Simulation summary

| Formula | Space group | System | lab value | Theory | Remark | Result |
|---|---|---|---|---|---|---|
| monoclinic GaCrCu₂O₄ | C2/m | - | - | AM05+U | - | magnetic moment 0.00 μB/atom |
| tetragonal Pd₄Se | P-42₁c | [001] axis strained uniaxially by +2.4% | - | DFT (r2SCAN) | - | volume 15.9 Å³/atom |
| tetragonal Mo₃Nb₂W | P4/mmm | - | - | OFR2 | doubtful: it includes the strain energy of another functional's geometry | formation energy -0.10 eV/atom |
| TiBiTe2 | P-6m2 | - | - | hybrid DFT (HSE06) | - | formation energy -0.51 eV/atom |
| CaMg2NP | P4/mmm | - | - | SCAN+rVV10 | - | hole mass (harmonic mean over directions) 0.191 m_e |
| monoclinic MgLiCsTe₂ | C2/m | - | - | hybrid DFT (HSE06) | - | volume 35.1 Å³/atom |
| cubic MgSnF₆ (magnesium hexafluorostannate) | Fm-3m | - | - | PET-MAD-S 1.6+D3(BJ) (machine-learned potential) | - | lowest optical phonon at the zone centre (negative if imaginary) -62.48 cm⁻¹ |
| monoclinic Ca₃AlGa₂Si₂NbO₁₄ | C2 | [100] axis strained uniaxially by -0.5% | - | DFT (r2SCAN) | - | energy relative to the unstrained cell 0.114 meV/atom; uniaxial stress, positive in tension -0.593 GPa |
| 4H-silicon carbide | - | - | SiC (3C (zinc blende), F-43m): highest zone-centre phonon = 797.5 cm⁻¹ (292 K, FTIR reflectance) | PET-OMat-S (machine-learned potential) | without LO-TO splitting | highest zone-center phonon 902 cm-1 |
| rhombohedral LaNaSe₂ | R-3m | - | - | DFT-PBEsol | - | hole mass (harmonic mean over directions) 1.135 m_e |
| hexagonal AlRhTi | P6₃/mmc | - | - | DFT (r2SCAN) | - | formation energy -0.83 eV/atom |
| rhombohedral Zn₅CdSe₆ | R3m | - | - | PET-OMat-S+D3(BJ) (machine-learned potential) | - | volume 23.6 Å³/atom |
| tetragonal Al₄AgTi₅ | P4/mmm | - | - | PET-MAD-S 1.6 (machine-learned potential) | - | volume 16.2 Å³/atom |
| orthorhombic CdCa₃O₄ | Pmmm | - | - | WC | doubtful | hole mass (harmonic mean over directions) 1.036 m_e |
| Ag2HgGeTe4 | I-4 | - | - | SG4 | - | lowest optical phonon at the zone centre (negative if imaginary) 18.96 cm⁻¹ |
| cubic CuLiS | F-43m | - | - | DFT-PBEsol | without LO-TO splitting | highest zone-center phonon 390 cm-1 |
| La6AsP3Se2 | C2 | +1.6% biaxial strain in the (100) plane | - | DFT (r2SCAN) | - | volume 28.9 Å³/atom |
| rhombohedral SnY₂MgO₆ | R-3 | - | - | hybrid DFT (HSE06) | - | theoretical smallest direct gap 5.934 eV; hole mass (harmonic mean over directions) 1.744 m_e |
| hexagonal WSSe | P-6m2 | +2.4% shear, axes [1-100] and [0001] | WSSe (Janus 2H-type monolayer, P3m1): highest zone-centre phonon = 420 cm⁻¹ (monolayer, 298 K, Raman) | GFN1-xTB (tight binding) | doubtful: it relaxed to a cell whose proportions differ from the given one's by over 8%; without LO-TO splitting | highest zone-center phonon 439 cm-1 |
| Ir | I4/mmm | - | - | hybrid DFT (HSE06) | - | density of states within about 0.2 eV of the Fermi level 0.708 states/eV per atom; mean Fermi velocity 10.06 10⁵ m/s |
| rhombohedral MnTi₃Nb₂ | R-3m | - | - | SevenNet-l3i5 (machine-learned potential) | doubtful: it relaxed to a cell whose proportions differ from the given one's by over 8% | formation energy -0.05 eV/atom |
| tetragonal Ca₄AsSbO | I4mm | (100) in-plane biaxial strain of -0.8% | - | hybrid DFT (HSE06) | - | theoretical band gap 1.75 eV |
| TiCo2Ge | Fm-3m | +2% biaxial strain in the (110) plane | - | PET-OMat-S (machine-learned potential) | - | energy relative to the unstrained cell 9.508 meV/atom; mean in-plane stress, positive in tension 5.848 GPa |
| rhombohedral ScAuS₂ | R-3m | - | - | MACE-MPA-0 (machine-learned potential) | - | formation energy -1.22 eV/atom |
| tetragonal AlTlLi₂Se₄ | I-4 | (001) in-plane biaxial strain of -3% | - | DFT-PBEsol | - | lowest optical phonon at the zone centre (negative if imaginary) 50.52 cm⁻¹; mean electronic relative permittivity 6.867; long-wavelength refractive index (mean over directions) 2.621 |
| cubic PtTi₃ | Pm-3n | (111) in-plane biaxial strain of +1% | unstrained PtTi3 (A15, Pm-3n): band gap = 0 eV (a metal, no gap) | DFT (r2SCAN) | - | theoretical band gap 0.00 eV |
| tetragonal NaBTiO₄ | I-4 | - | - | DFT-PBEsol | - | volume 12.7 Å³/atom |
| monoclinic Al₃Zn₃Sb₂AsSe₃ | Cm | - | - | PET-MAD-S 1.6 (machine-learned potential) | - | bulk modulus 54 GPa |
| tetragonal Fe₄Eu₃LaC₄ | I4mm | - | - | MACE-MPA-0 (machine-learned potential) | doubtful: it relaxed to a cell whose proportions differ from the given one's by over 8% | formation energy -0.19 eV/atom |
| orthorhombic PdTi₂Si₂ | Immm | - | - | PET-OMAD-S (machine-learned potential) | - | lowest optical phonon at the zone centre (negative if imaginary) 127.3 cm⁻¹ |
| tetragonal ZrTiGe | I4/mmm | - | - | r2SCAN+SOC | doubtful: it includes the strain energy of another functional's geometry | formation energy -0.52 eV/atom |
| triclinic BiIn₃Sb₄O₁₂ | P1 | - | - | DFT (r2SCAN) | - | static dielectric constant 13.6 |